DFT results

MgCd3SeTe3 (space group #156)
functional: PET-MAD-S 1.6 (machine-learned potential)
bulk modulus K: 39 GPa

Ca2Zn7Al (space group #115)
functional: SevenNet-0 (machine-learned potential)
E_f: -0.3 eV/atom

Mn2Rh3Ge (space group P-3m1)
functional: HSE06
theoretical band gap: 0.0 eV

beta-manganese dioxide, ε_biax = +1.5% in the (001) plane, all other strains zero
functional: r2SCAN
theoretical smallest valence-to-conduction band gap at the same k-point: 0.364 eV
measured: unstrained MnO2 (P42/mnm): band gap 0.26 eV (powder)